With DFT-r2SCAN, we obtain for CoTi2WN5 (C2/m) a cell volume per atom of 10.2 A^3/atom.
Calculations on LaV3SiBi (Amm2) with DFT-r2SCAN yield a cell volume per atom of 20.5 A^3/atom.
Calculations on TiWS4 (P63/mmc) with DFT-r2SCAN yield a cell volume per atom of 19.4 A^3/atom.
Calculations on Li3Mg2Ni2RuO8 (Fmm2) with r2SCAN+U yield a cell volume per atom of 9.1 A^3/atom.
With DFT-r2SCAN, we obtain for GaGe2As (R3m) a cell volume per atom of 22.9 A^3/atom.
As measured, CoS (P63/mmc) has a volume of 12.66 Å³/atom (diffraction). Calculations on CoS (P1) (no spin) with r2SCAN+rVV10 yield a cell volume per atom of 13.5 A^3/atom.
With DFT-r2SCAN, we obtain for Ni2BeB3 (P63/mmc) a cell volume per atom of 7.4 A^3/atom.
With DFT-HSE06, we obtain for La2Tc3O9 (C2/c) a cell volume per atom of 13.0 A^3/atom.